Simulation summary

intermetallic SrPd5Ga2 in Immm, #71 by r2SCAN meta-GGA -> volume 17.9 Å³/atom
SiF4 in C2/c, #15 by DD-r2SCANH -> calculated band gap 15.45 eV
Sb4N6Se in Pnnm, #58 by DD-r2SCANH -> calculated band gap 1.43 eV
Ti5Ga3 in Cmmm by rSCAN -> density of states within about 0.2 eV of the Fermi level 0.863 states/eV per atom
BaZn2Si (barium zinc silicide) in Cmcm, #63 by r2SCAN+SOC -> energy of formation -0.25 eV/atom
NbW4CrN6 (niobium tungsten chromium nitride) in P-6m2, #187, FM ordering by DFT-LDA (remark: doubtful: it includes the strain energy of another functional's geometry) -> energy of formation -0.71 eV/atom
CdZr3Se in Cmcm by r2SCAN meta-GGA -> volume 22.3 Å³/atom
In2Al5Sb6As in R3m by LAK -> calculated band gap 0.26 eV
ScIn3S6 (scandium indium sulfide) in R-3, #148, (10-10)-plane biaxial strain: +0.5% by r2SCAN meta-GGA -> lattice constant a 6.556 Å, lattice constant c 35.51 Å, density 4.364 g/cm³, mean distance to the nearest neighbour 2.565 Å, shortest distance from Sc to its first shell of neighbours 2.568 Å, longest distance from Sc to its first shell of neighbours 2.622 Å
LiO2 in Pa-3 by r2SCAN-L -> volume 9.0 Å³/atom; vs experimental value: LiO2 (Fm-3m): volume = 8.59 Å³/atom (diffraction)
HgGaN3O6 in R3 by SG4 -> calculated band gap 1.12 eV
LaTaN2O in P4mm, #99 by DFT (PBEsol) -> calculated band gap 0.67 eV; vs experimental value: LaTaN2O (perovskite): optical gap = 2.0 eV (powder, 298 K, diffuse reflectance onset)
zircon LuVO4, +1% axial strain along [110] at fixed cross-section by DD-PBE0 -> calculated band gap 4.95 eV; vs experimental value: unstrained LuVO4 (I41/amd): band gap = 3.79 eV (normal-incidence reflectance maximum)
ilmenite CdSnO3 in R-3, #148, R-3-type order, 25% pairs of dissimilar atoms by r2SCAN meta-GGA -> volume 13.0 Å³/atom
Ti3Cu4 in I4/mmm by r2SCAN meta-GGA -> density of states within about 0.2 eV of the Fermi level 0.381 states/eV per atom, spin polarisation near the Fermi level -8.62 %, largest spin moment on one atom 0.397 μB; vs experimental value: ordered moment = 0.17 μB (single crystal, for Ti, 5 K, single-crystal neutron diffraction)
Pb4CdS3Se2 in R3m, -0.75% biaxial strain in the (11-20) plane by r2SCAN meta-GGA -> energy relative to the unstrained cell 0.876 meV/atom, mean in-plane stress, positive in tension -0.661 GPa
BaCuGe2 (barium copper germanide) in R-3m, #166 by optB88-vdW (remark: doubtful: it includes the strain energy of another functional's geometry) -> energy of formation -0.38 eV/atom
WSe2 (tungsten selenide) in P-3m1, #164, at 8 GPa by HSE06 hybrid DFT -> calculated band gap 0.00 eV; vs experimental value: WSe2 (2H) at ambient pressure: band gap = 1.2 eV (indirect, bulk, approximate)
Sr2Pt3ZnGe4 in P-4m2 by SevenNet-l3i5 (machine-learned potential) -> lowest optical phonon at the zone centre (negative if imaginary) -34.91 cm⁻¹
CdIn2SiO6 in R3, #146, R3-type order, 38% pairs of dissimilar atoms by r2SCAN meta-GGA -> energy relative to the R-3 order 8.387 meV/atom
ordered In0.5Ga0.5P0.5Sb0.5 in P2221, #17 by HSE06 hybrid DFT -> calculated smallest direct gap 0.445 eV
ordered V2CSn0.5Ge0.5 in P-6m2, #187 by HSE06 hybrid DFT (remark: doubtful: the average over energy may be far from the value at the Fermi level itself, and can even change the other way) -> density of states within about 0.2 eV of the Fermi level 0.479 states/eV per atom
RuCu3Al4 in P4/mmm by HSE06 hybrid DFT -> energy of formation -0.40 eV/atom
Rb2UBr6 in Fm-3m by HSE06 hybrid DFT -> net moment 0.22 μB/atom